Calculated properties

In the lab, unstrained CoGa (Pm-3m) shows a volume of 11.92 Å³/atom (diffraction). At the AM05 level, B2 CoGa in Pm-3m (-0.75% biaxial strain in the (111) plane) shows a mean atomic volume of 11.3 Å3/atom.